Simulation summary

- CoPtNi2SiGe (Imm2, No. 44): PBEsol formation energy -0.43 eV/atom
- HfTi3Zr8N4 (C2/m, No. 12): optB88-vdW (remark: doubtful: it includes the strain energy of another functional's geometry) formation energy -1.11 eV/atom
- stannite Cu2HgSnSe4: BEEF-vdW (remark: doubtful: it includes the strain energy of another functional's geometry) formation energy -0.23 eV/atom
- Zr3SnO8 (P-43m): HSE06 formation energy -3.12 eV/atom
- TiNb3Al12 (Im-3m): vdW-DF (remark: doubtful: it includes the strain energy of another functional's geometry) formation energy -0.26 eV/atom
- ordered Mg0.5Cd2.5Ga (Amm2, No. 38): PBEsol formation energy 0.01 eV/atom
- HfWTi2O8 (P-4m2, No. 115): TM (remark: doubtful: it includes the strain energy of another functional's geometry) formation energy -2.84 eV/atom
- HfTiNbN3 (P3m1, No. 156): BEEF-vdW (remark: doubtful: it includes the strain energy of another functional's geometry) formation energy -1.42 eV/atom
- MnAg2Au6Cu2 (C2/m, No. 12): MACE-MPA-0 (machine-learned potential) formation energy -0.03 eV/atom
- Si4AsN3O2 (P1, No. 1): LDA formation energy -1.53 eV/atom
- Fe4NiAl3 (Cmmm, No. 65): PET-OMat-S (machine-learned potential) formation energy -0.20 eV/atom
- Cs2HgBr (Cmcm, No. 63): OFR2 (remark: doubtful: it includes the strain energy of another functional's geometry) formation energy -1.08 eV/atom
- Ca3PBr3 (Pm-3m): LAK formation energy -2.11 eV/atom
- CrRu3Al2 (Cmmm): r²SCAN formation energy -0.50 eV/atom
- spinel Sc2MgS4: PBEsol formation energy -1.84 eV/atom
- Ni2ZrGe2 (P4/nmm): r²SCAN formation energy -0.57 eV/atom
- Hf3PtS4Te4 (P2/m): HSE06+D3(BJ) (remark: doubtful: it includes the strain energy of another functional's geometry) formation energy -1.00 eV/atom
- CsTl3K4S4 (Pm): r²SCAN formation energy -0.95 eV/atom
- SnGe5Se3S3 (Cm, No. 8): PBEsol formation energy -0.29 eV/atom
- Cd4SnSe5 (I4/mmm): HSE06 (remark: doubtful: it includes the strain energy of another functional's geometry) formation energy -0.56 eV/atom
- TiVNi2Si3Ge (C2/m, No. 12): PBEsol formation energy -0.43 eV/atom
- KZn4Bi3 (R-3m, No. 166): PET-OMat-S (machine-learned potential) formation energy 0.01 eV/atom
- FePSe (P21/c, No. 14): MACE-MPA-0 (machine-learned potential) formation energy -0.40 eV/atom
- Sr2Si (Pnma, No. 62): PET-OMAD-S (machine-learned potential) formation energy -0.40 eV/atom [experimental value: formation enthalpy = -119.1 kJ/mol (powder, 298 K, Knudsen effusion mass spectrometry and weight loss)]